Calculated properties

At the revPBE+D3 level, Eu3Fe5O12 (Ia-3d) shows a bulk modulus B of 130 GPa. Measurements on Eu3Fe5O12 (Ia-3d) find a bulk modulus of 155 GPa (garnet, single crystal, 298 K, from single-crystal stiffnesses).
At the BLYP level, gupeiite (Fe₃Si) shows a bulk modulus B of 193 GPa.
According to r²SCAN0, cubic Sc₂O₃ (Ia-3) has a bulk modulus B of 192 GPa. Measurements on it find a bulk modulus of 198 GPa (single crystal, equation of state).
At the vdW-DF2, Reuss's bound, as under hydrostatic pressure level, NbSe₃ (P2₁/m) shows a bulk modulus B of 29 GPa.